Calculated properties

Compound  Symmetry  Case  experiment  Theory  Result
Hf2S3Se  -  sheet  -  r2SCAN meta-GGA  computed band gap 1.39 eV
LiPdAgIn  F-43m  -  -  GGA-PBEsol  volume 16.2 Å³/atom
epsilon-tantalum nitride(10-10) surface  P-62m, #189  film thickness 7.5 Å  -  GGA-PBEsol  density of states within about 0.2 eV of the Fermi level 0.385 states/eV per atom
SRO  I4/mcm, #140  -  SrRuO3 (orthorhombic perovskite, Pnma): saturation moment per atom 0.32 μB (single crystal, magnetization)  SCAN  net magnetic moment 0.40 μB/atom
Hf3S4Se2  -  atomically thin sheet  -  GGA-PBE  lattice constant a 3.694 Å; lattice constant b 19.14 Å; height between the outermost atoms 3.068 Å
Ti2AlSi3  Amm2, #38  -  -  GGA-PBEsol  formation energy -0.63 eV/atom
MoGeSi  Cmmm  (100) surface, 4.6 Å film  -  GGA-PBE  surface energy 1.76 J/m2
TiNiSi2  Pmn21, #31  -  -  r2SCAN+rVV10  computed band gap 0.00 eV
MgZn2CdO4  Pm, #6  -  -  WC  mean electron effective mass 0.16 m_e
NiPt3As8  R-3  -  -  GGA-PBEsol  formation energy -0.47 eV/atom
yttrium phosphide(001) surface  Fm-3m, #225  film thickness 14.0 Å  -  GGA-PBEsol  mean distance to the nearest neighbour 2.768 Å; distance between the film's outermost nuclei 11.30 Å; shortest distance between two atoms 2.720 Å
ilmenite magnesium metastannate(0001) surface  -  film thickness 4.7 Å  -  rigid-ion Morse (force field)  surface energy 0.92 J/m2